Calculated properties

BeZnS2 in No. 156, biaxially strained by -1.5% in the (0001) plane; DFT (PBEsol); elastic modulus C33 203.5 GPa; elastic modulus C44 37.90 GPa; E(ε) − E(0) 4.659 meV/atom; mean in-plane normal stress in the tension-positive convention -2.779 GPa; Poisson's ratio (Voigt–Reuss–Hill average) 0.289; polycrystalline P-wave velocity 6.606 km/s
barium hydride nitride in No. 166, biaxially strained by +1% in the (0001) plane; DFT (PBEsol); elastic modulus C33 51.51 GPa; elastic modulus C44 19.77 GPa; E(ε) − E(0) 1.069 meV/atom; mean in-plane normal stress in the tension-positive convention 0.830 GPa; Poisson's ratio (Voigt–Reuss–Hill average) 0.250; polycrystalline P-wave velocity 3.513 km/s
SrHgO2 in R-3m; DFT (PBEsol); elastic modulus C33 193.3 GPa; elastic modulus C44 4.39 GPa; Poisson's ratio (Voigt–Reuss–Hill average) 0.393
YCuAs2 in P4/nmm; DFT (PBEsol); elastic modulus C33 141.2 GPa; elastic modulus C44 55.54 GPa; Poisson's ratio (Voigt–Reuss–Hill average) 0.257; polycrystalline P-wave velocity 5.055 km/s; aggregate shear-wave velocity VS 2.891 km/s; elastic-constant Debye temperature TD 364.1 K [measured: Debye temperature = 265 K (polycrystal, calorimetric, heat-pulse calorimetry)]
lanthanum tribromide in No. 176, using the LaCl3 cell parameters; RPBE; elastic modulus C33 79.64 GPa; elastic modulus C44 33.84 GPa; Poisson's ratio (Voigt–Reuss–Hill average) 0.336; polycrystalline P-wave velocity 3.762 km/s; aggregate shear-wave velocity VS 1.868 km/s; elastic-constant Debye temperature TD 203.7 K
ordered Ga0.5Sc0.5N in No. 166, using the GaAlN2 cell parameters; DFT (PBEsol); elastic modulus C33 676.1 GPa; elastic modulus C44 209.2 GPa; Poisson's ratio (Voigt–Reuss–Hill average) 0.277; polycrystalline P-wave velocity 10.13 km/s; aggregate shear-wave velocity VS 5.625 km/s; elastic-constant Debye temperature TD 901.9 K
Ti2TaAl5 in No. 123; r2SCAN meta-GGA; elastic modulus C33 229.4 GPa; elastic modulus C44 106.7 GPa; Poisson's ratio (Voigt–Reuss–Hill average) 0.220; polycrystalline P-wave velocity 6.727 km/s; aggregate shear-wave velocity VS 4.032 km/s; elastic-constant Debye temperature TD 527.9 K
BeZnSeTe in R3m, -1% biaxial strain in the (0001) plane; DFT (PBEsol); elastic modulus C33 132.6 GPa; elastic modulus C44 29.63 GPa; E(ε) − E(0) 2.252 meV/atom; mean in-plane normal stress in the tension-positive convention -1.360 GPa; Poisson's ratio (Voigt–Reuss–Hill average) 0.279; polycrystalline P-wave velocity 4.613 km/s
hcp Mg in P63/mmc; DFT (PBEsol); elastic modulus C33 70.71 GPa; elastic modulus C44 19.26 GPa; polycrystalline P-wave velocity 6.022 km/s; aggregate shear-wave velocity VS 3.365 km/s; elastic-constant Debye temperature TD 395.1 K [measured: C33 = 61.35 GPa (hcp, single crystal, 298 K, adiabatic), C44 = 16.32 GPa (single crystal, 300 K), longitudinal speed of sound = 5.77 km/s (drawn, annealed), transverse speed of sound = 3 km/s, Debye temperature = 318 K (mean value)]
In2BP2As in No. 119; DFT (PBEsol); elastic modulus C33 139.3 GPa; elastic modulus C44 38.01 GPa; Poisson's ratio (Voigt–Reuss–Hill average) 0.322; empirical-model Hv 4.881 GPa; polycrystalline P-wave velocity 4.951 km/s; aggregate shear-wave velocity VS 2.539 km/s
CaAl2Si2 in No. 164; DFT (PBEsol); elastic modulus C33 96.94 GPa; elastic modulus C44 39.42 GPa; Poisson's ratio (Voigt–Reuss–Hill average) 0.237; polycrystalline P-wave velocity 7.036 km/s; aggregate shear-wave velocity VS 4.130 km/s; elastic-constant Debye temperature TD 497.5 K [measured: Debye temperature = 390 K (CaAl2Si2 type, calorimetric, relaxation calorimetry)]
zinc monoxide; DFT (PBEsol); elastic modulus C33 216.3 GPa; elastic modulus C44 35.27 GPa; Poisson's ratio (Voigt–Reuss–Hill average) 0.377; polycrystalline P-wave velocity 5.903 km/s; aggregate shear-wave velocity VS 2.624 km/s; elastic-constant Debye temperature TD 387.3 K [measured: C33 = 218 GPa (zincite, single crystal, 298 K), C44 = 42.47 GPa (hexagonal, single crystal, 298 K), Poisson's ratio = 0.358 (hexagonal, polycrystal, 293 K), longitudinal speed of sound = 6.4 km/s (zincite), transverse speed of sound = 2945 m/s (single crystal, thickness shear mode), Debye temperature = 415.8 K (wurtzite, single crystal, 293 K, from elastic constants, ultrasonic pulse)]
sodium acid fluoride in No. 166; DFT (PBEsol); elastic modulus C33 98.82 GPa; elastic modulus C44 5.85 GPa; Poisson's ratio (Voigt–Reuss–Hill average) 0.360; polycrystalline P-wave velocity 4.764 km/s; aggregate shear-wave velocity VS 2.226 km/s; elastic-constant Debye temperature TD 326.7 K
ordered Mg0.5Zn0.5O in No. 156, biaxially strained by -1.5% in the (0001) plane; DFT (PBEsol); elastic modulus C33 204.0 GPa; elastic modulus C44 37.55 GPa; E(ε) − E(0) 3.827 meV/atom; mean in-plane normal stress in the tension-positive convention -3.104 GPa; Poisson's ratio (Voigt–Reuss–Hill average) 0.365; polycrystalline P-wave velocity 6.748 km/s
Hf2TiNbN4 in I-4m2; DFT (PBEsol); elastic modulus C33 650.0 GPa; elastic modulus C44 123.0 GPa; Poisson's ratio (Voigt–Reuss–Hill average) 0.260; polycrystalline P-wave velocity 6.962 km/s; aggregate shear-wave velocity VS 3.964 km/s; elastic-constant Debye temperature TD 595.0 K
Mg3ZnO4 in I4/mmm, +3.6% biaxial strain in the (001) plane; DFT (PBEsol); elastic modulus C33 324.0 GPa; elastic modulus C44 125.8 GPa; E(ε) − E(0) 18.89 meV/atom; mean in-plane normal stress in the tension-positive convention 8.626 GPa; Poisson's ratio (Voigt–Reuss–Hill average) 0.217; polycrystalline P-wave velocity 7.775 km/s
Ga2AlAs2Sb in No. 119; DFT (PBEsol); elastic modulus C33 95.08 GPa; elastic modulus C44 46.41 GPa; Poisson's ratio (Voigt–Reuss–Hill average) 0.256; empirical-model Hv 5.558 GPa; polycrystalline P-wave velocity 4.779 km/s; aggregate shear-wave velocity VS 2.736 km/s
MgZn2O3 in No. 156, +1% uniaxial deformation along [0001]; DFT (PBEsol); elastic modulus C33 229.6 GPa; elastic modulus C44 34.25 GPa; E(ε) − E(0) 0.475 meV/atom; uniaxial stress (tension positive) 1.783 GPa; Poisson's ratio (Voigt–Reuss–Hill average) 0.361; polycrystalline P-wave velocity 6.330 km/s
YScAlN3 in P3m1, -2% biaxial strain in the (0001) plane; DFT (PBEsol); elastic modulus C33 479.6 GPa; elastic modulus C44 133.6 GPa; E(ε) − E(0) 13.74 meV/atom; mean in-plane normal stress in the tension-positive convention -9.859 GPa; Poisson's ratio (Voigt–Reuss–Hill average) 0.248; polycrystalline P-wave velocity 8.971 km/s
Nb3Ru2Al in No. 123; DFT (PBEsol); elastic modulus C33 247.8 GPa; elastic modulus C44 81.37 GPa; free-carrier plasma energy averaged over all directions 4.357 eV; in-plane Drude plasma frequency 5.013 eV; Drude plasma frequency for light polarized along c 2.590 eV; directionally averaged resistivity–mean free path product 10.61 10⁻¹⁶ Ω m²
KZnAs in No. 194; DFT (PBEsol); elastic modulus C33 42.17 GPa; elastic modulus C44 15.37 GPa; Poisson's ratio (Voigt–Reuss–Hill average) 0.214; polycrystalline P-wave velocity 4.228 km/s; aggregate shear-wave velocity VS 2.549 km/s; elastic-constant Debye temperature TD 283.9 K
ruthenium monoaluminide in No. 166; DFT (PBEsol); elastic modulus C33 403.6 GPa; elastic modulus C44 103.2 GPa; Poisson's ratio (Voigt–Reuss–Hill average) 0.280; polycrystalline P-wave velocity 6.793 km/s; aggregate shear-wave velocity VS 3.757 km/s; elastic-constant Debye temperature TD 527.7 K [measured: RuAl (Pm-3m): Poisson's ratio = 0.28 (polycrystal, experimental column of Table 8)]
cuprostibite (dicopper antimonide); DFT (PBEsol); elastic modulus C33 191.7 GPa; elastic modulus C44 43.41 GPa; Poisson's ratio (Voigt–Reuss–Hill average) 0.327; polycrystalline P-wave velocity 4.380 km/s; aggregate shear-wave velocity VS 2.224 km/s; elastic-constant Debye temperature TD 295.7 K
Hf2NbCN2 in No. 156; r2SCAN meta-GGA; elastic modulus C33 469.1 GPa; elastic modulus C44 205.7 GPa; free-carrier plasma energy averaged over all directions 6.574 eV; in-plane Drude plasma frequency 7.134 eV; Drude plasma frequency for light polarized along c 5.277 eV; directionally averaged resistivity–mean free path product 9.395 10⁻¹⁶ Ω m²
cristobalite-type boron arsenate, biaxially strained by +0.5% in the (001) plane; DFT (PBEsol); elastic modulus C33 103.1 GPa; elastic modulus C44 48.24 GPa; E(ε) − E(0) 0.066 meV/atom; mean in-plane normal stress in the tension-positive convention 0.327 GPa; Poisson's ratio (Voigt–Reuss–Hill average) 0.185; polycrystalline P-wave velocity 5.457 km/s
Ta3WC2 in No. 156; DFT (PBEsol); elastic modulus C33 531.2 GPa; elastic modulus C44 142.5 GPa; free-carrier plasma energy averaged over all directions 4.605 eV; in-plane Drude plasma frequency 4.443 eV; Drude plasma frequency for light polarized along c 4.912 eV; directionally averaged resistivity–mean free path product 14.60 10⁻¹⁶ Ω m²
GeSiC2 in R3m; DFT (PBEsol); elastic modulus C33 463.6 GPa; elastic modulus C44 109.0 GPa; Poisson's ratio (Voigt–Reuss–Hill average) 0.180; polycrystalline P-wave velocity 9.204 km/s; aggregate shear-wave velocity VS 5.752 km/s; elastic-constant Debye temperature TD 834.8 K
Ru2Al3 in No. 139; DFT (PBEsol); elastic modulus C33 296.5 GPa; elastic modulus C44 122.0 GPa; Poisson's ratio (Voigt–Reuss–Hill average) 0.252; polycrystalline P-wave velocity 7.010 km/s; aggregate shear-wave velocity VS 4.036 km/s; elastic-constant Debye temperature TD 560.9 K
ScInGaN3 in No. 156, biaxially strained by +2.25% in the (0001) plane; DFT (PBEsol); elastic modulus C33 351.6 GPa; elastic modulus C44 88.21 GPa; E(ε) − E(0) 14.78 meV/atom; Poisson's ratio (Voigt–Reuss–Hill average) 0.292; polycrystalline P-wave velocity 6.589 km/s; aggregate shear-wave velocity VS 3.569 km/s
MgZnSSe in No. 156, biaxially strained by -1.5% in the (0001) plane; DFT (PBEsol); elastic modulus C33 120.5 GPa; elastic modulus C44 15.49 GPa; E(ε) − E(0) 3.898 meV/atom; mean in-plane normal stress in the tension-positive convention -1.685 GPa; Poisson's ratio (Voigt–Reuss–Hill average) 0.353; polycrystalline P-wave velocity 4.947 km/s
cristobalite-type boron orthophosphate, 16 GPa; DFT (PBEsol); elastic modulus C33 265.0 GPa; elastic modulus C44 115.9 GPa; Poisson's ratio (Voigt–Reuss–Hill average) 0.237; polycrystalline P-wave velocity 8.119 km/s; aggregate shear-wave velocity VS 4.765 km/s; elastic-constant Debye temperature TD 766.3 K
CuIr in No. 187; DFT (PBEsol); elastic modulus C33 398.3 GPa; elastic modulus C44 62.78 GPa; Poisson's ratio (Voigt–Reuss–Hill average) 0.336; polycrystalline P-wave velocity 4.943 km/s; aggregate shear-wave velocity VS 2.454 km/s; elastic-constant Debye temperature TD 348.4 K